Fe<sub>17</sub>Pt<sub>2</sub> (space group I4/mmm, #139) by r2SCAN -> ρ 9.60 g/cm³, energy relative to competing phases 60 meV atom⁻¹, cohesive energy per atom 4.82 eV atom⁻¹, total DOS at the Fermi energy 0.71 per eV per atom
KMn<sub>2</sub>Fe<sub>8</sub>GaAs<sub>4</sub> (space group P4/m, #83) by r2SCAN -> magnetic moment 1.8 Bohr magnetons per atom
CoN (space group F-43m, #216) by r2SCAN -> volume per atom 10 Å3/atom
Cs<sub>3</sub>AuI<sub>2</sub> (space group Amm2, #38) by r²SCAN+rVV10 -> volume per atom 46 Å3/atom
monoclinic Cu<sub>2</sub>GeS<sub>3</sub> (space group Cc, #9) by r²SCAN+rVV10 -> ΔH<sub>f</sub> -0.4 eV atom⁻¹; vs expt.: formation enthalpy = -213.7 kJ/mol (298 K, EMF with Cu4RbCl3I2 solid electrolyte)
HfTaC<sub>2</sub> (space group I4<sub>1</sub>/amd, #141), dilute solid solution of copper by r2SCAN -> dilute heat of solution of Cu 2.93 eV, solution energy of Cu at the solubility limit 2.93 eV, change in supercell volume due to one Cu atom 8.7 Å^3, heat of solution at saturation minus that from the element 0.00 eV
ThSi (space group Cmcm) by r²SCAN+rVV10 -> ρ 9.02 g/cm³, energy relative to competing phases 19 meV atom⁻¹, cohesive energy per atom 6.29 eV atom⁻¹, total DOS at the Fermi energy 0.78 per eV per atom; vs expt.: ThSi (orthorhombic, Pnma): density = 8.92 g/cm³ (theoretical (X-ray) density)
MgTi<sub>2</sub>N (space group P-3m1, #164) by r2SCAN -> ρ 3.82 g/cm³, energy relative to competing phases 48 meV atom⁻¹, cohesive energy per atom 5.01 eV atom⁻¹, total DOS at the Fermi energy 0.66 per eV per atom
YSbBr<sub>3</sub> (space group P-3, #147) by HSE06 -> calculated minimum direct band gap 1.90 eV
Mg<sub>2</sub>Hf<sub>5</sub>O<sub>12</sub> (space group P-1, #2) by HSE06 -> calculated minimum direct band gap 6.33 eV
Y<sub>3</sub>BiO<sub>6</sub> (space group R-3, #148) by G0W0 with spin-orbit coupling -> calculated E<sub>g</sub> 4.0 eV
Ca<sub>2</sub>MgSe<sub>2</sub>F<sub>2</sub> (0001) (space group R-3m, #166) by r2SCAN -> surface energy 0.6 J/m²
LiAu<sub>2</sub> (131) (space group Cmcm, #63), slab: large by r2SCAN -> energy of hydrogen adsorption with the regularized-restored SCAN (r²SCAN) functional -0.08 eV, energy of sulfur adsorption with the regularized-restored SCAN (r²SCAN) functional -0.72 eV, hydrogen adsorption energy minus sulfur adsorption energy with the r2SCAN meta-GGA functional 0.64 eV
AgTaO3 (space group R-3c) by HSE06 -> calculated E<sub>g</sub> 3.4 eV
Mg<sub>2</sub>Si<sub>5</sub>C<sub>5</sub>O<sub>4</sub> (space group P3m1, #156) by r²SCAN+rVV10 -> ρ 3.31 g/cm³, energy relative to competing phases 79 meV atom⁻¹, cohesive energy per atom 6.30 eV atom⁻¹
Mn<sub>6</sub>Ge (space group C2/m, #12) by r2SCAN (remark: the magnetic order is undecided) -> magnetic moment 1.0 Bohr magnetons per atom
LaYCoAlO<sub>6</sub> (space group P2<sub>1</sub>, #4) by TASK -> calculated TASK band gap indirectness (E<sub>dir</sub> − E<sub>g</sub>) 0.00 eV
MnSnTe<sub>2</sub> (space group R-3m, #166), interstitial hydrogen atom by r²SCAN+rVV10 -> binding energy E<sub>b</sub> of one inserted H atom -1.12 eV, change in cell volume induced by one extra hydrogen atom 6.3 Å^3, change in the cell's net magnetic moment due to a single hydrogen interstitial 0.96 Bohr magnetons
Ni<sub>2</sub>PtSi<sub>6</sub> (101) (space group C2/c, #15), non-spin-polarized by r2SCAN -> surface energy 1.1 J/m²
OsSi (space group Pm-3m) by r2SCAN -> K<sub>0</sub> 320 GPa
ScTiCu<sub>2</sub>As<sub>3</sub> (space group R3m, #160) by r2SCAN -> ρ 6.13 g/cm³, energy relative to competing phases 23 meV atom⁻¹, cohesive energy per atom 4.32 eV atom⁻¹, total DOS at the Fermi energy 0.20 per eV per atom
Ir<sub>2</sub>ZnSi (space group Fm-3m, #225) by r2SCAN -> ρ 15.15 g/cm³, energy relative to competing phases 103 meV atom⁻¹, cohesive energy per atom 5.53 eV atom⁻¹, total DOS at the Fermi energy 0.31 per eV per atom
NbRh<sub>4</sub>Zn<sub>2</sub>Ga (space group P4/mmm, #123) by r2SCAN -> K<sub>0</sub> 216 GPa
KNiCu<sub>5</sub>AlAs<sub>2</sub> (space group R3m, #160) by r2SCAN -> volume per atom 16 Å3/atom
LiCaAs (space group Pnma) by HSE06 -> calculated E<sub>g</sub> 1.8 eV
Bi<sub>2</sub>Mg<sub>8</sub>Te<sub>5</sub> (space group I-4m2, #119) by HSE06 -> calculated minimum direct band gap 1.55 eV, calculated band gap in the presence of spin-orbit coupling 0.98 eV
CuGe<sub>6</sub>Te<sub>7</sub> (11-23) (space group R3, #146) by r²SCAN+rVV10 -> surface energy 0.4 J/m²
Li4Pb (space group I4/m) by r²SCAN+rVV10 -> Wulff-averaged surface energy 0.57 J/m², area fraction of the dominant facet family in the Wulff shape 54 %, Wulff shape flatness 1.04, elongation of the equilibrium crystal habit 1, Wulff crystal sphericity 0.91, formation energy of a 5 nm nanoparticle -0.246 eV atom⁻¹
Na<sub>2</sub>Zn<sub>11</sub>S<sub>12</sub> (space group P4<sub>2</sub>/nmc, #137) by r²SCAN+rVV10 -> ρ 3.96 g/cm³, energy relative to competing phases 14 meV atom⁻¹, cohesive energy per atom 3.31 eV atom⁻¹
Ti<sub>7</sub>Ir<sub>2</sub>C<sub>6</sub> (space group R-3m, #166) by r2SCAN -> magnetic moment 0.0 Bohr magnetons per atom
BaPb2As2 (space group R-3m) by vdW-DF3-opt2 -> ΔH<sub>f</sub> -0.6 eV atom⁻¹
Ba3SrPt3Si20 (space group Pm-3n) by r2SCAN -> magnetic moment 0.0 Bohr magnetons per atom